First-principles data

NaRb2Se9Ta3 in P-3m1, no. 164 by TM → density of states within about 0.4 eV of the Fermi level 0.370 states/eV per atom
Cl4CuSr in I4/mcm, no. 140 by SevenNet-0 (machine-learned potential) → elastic constant C44 8.54 GPa, Poisson's ratio (Hill average) 0.351, longitudinal speed of sound in a polycrystal 3.939 km/s, transverse speed of sound in a polycrystal 1.889 km/s, elastic Debye temperature 214.8 K
C10H6Br2CuI4N2 in P-1 by r2SCAN+D3(BJ) → volume 17.8 Å³ per atom [observed: volume 18.18 Å³/atom (293 K, diffraction)]
CoV7 in Pm-3, no. 200, at the lattice parameters of Ta7Co by mBEEF → density of states within about 0.2 eV of the Fermi level 1.635 states/eV per atom
PtPd3Ni2Si3 in Amm2 by DFT (r2SCAN) → formation energy -0.65 eV per atom
chalcopyrite AgInTe2 by DFT (PBEsol) → formation energy -0.22 eV per atom [observed: formation enthalpy -115.1 kJ/mol (powder, 298 K, solid-state EMF at 420-489 K)]
InGa4As3P2 in R3m by SOGGA (remark: doubtful: it includes the strain energy of another functional's geometry) → formation energy -0.25 eV per atom
wolframite-type InNbO4, -1% (001) biaxial strain by hybrid DFT (HSE06) → computed smallest direct gap 5.088 eV, energy relative to the unstrained cell 2.486 meV/atom, mean in-plane stress, positive in tension -3.038 GPa
9R-BaGeO3 in R-3m, no. 166 by TASK → computed smallest direct gap 3.658 eV
LiO6ScTi2 in R3, no. 146 by vdW-DF-C09 (remark: doubtful: it includes the strain energy of another functional's geometry) → formation energy -3.37 eV per atom
C6H3I2NSe3 in P-1, no. 2 by N12-SX → computed smallest direct gap 1.002 eV, hole mass (harmonic mean over directions) 1.931 m_e
Cd2Zn2SSe3 in P3m1 by DFT (r2SCAN) → hole mass (harmonic mean over directions) 0.364 m_e, shear modulus (Hill average) 20.62 GPa, Young's modulus (Hill average) 55.46 GPa, elastic constant C11 86.63 GPa, elastic constant C12 46.01 GPa